DFT results

Q: What does HSE06 give for In6AsSb5 (Pmmm)?
A: The calculated band gap is 0.0 eV.

Q: What does r2SCAN give for Hf2CN (C2/m) (at 4.5 GPa)?
A: The calculated band gap is 0.0 eV.

Experimentally, Si (diamond cubic, Fd-3m) has a band gap of 1.12 eV (300 K, absorptance spectroscopy with Tauc analysis).
Task: estimate the HISS+SOC result for silicon (Si) (R-3m) (remark: doubtful: it relaxed to a cell whose proportions differ from the given one's by over 8%).
Answer: calculated band gap 0.0 eV

Q: What does HSE06 give for vanadium monotelluride (VTe) (Cmcm)?
A: The calculated band gap is 0.3 eV.